formula	space group	system	theory	volume [Å³ per atom]	measured
ordered Mg0.5Zn0.5O	No. 156	+0.75% biaxial strain in the (0001) plane	PBEsol	11.9	-
Zr2HfCN2	No. 164	-	SevenNet-0 (machine-learned potential)	12.4	-
inverse perovskite La3InN	-	-	PBEsol	26.0	volume = 26.96 Å³/atom (diffraction)
PdAg2Sn	No. 225	-	LAK	19.6	-